Formula	Symmetry	Theory	Result	lab value
ordered Ge0.25Si0.75	No. 156	DFT (PBE)	lattice parameter a 3.903 Å; length of lattice vector c 6.446 Å; crystallographic density Dx 3.064 g/cm3; average distance from each atom to its closest neighbor 2.389 Å	-
AgGaS2 (AGS)	No. 40	PBE+D3	cell volume per atom 21.7 Å³/atom	AgGaS2 (I-42d): volume = 21.15 Å³/atom (diffraction)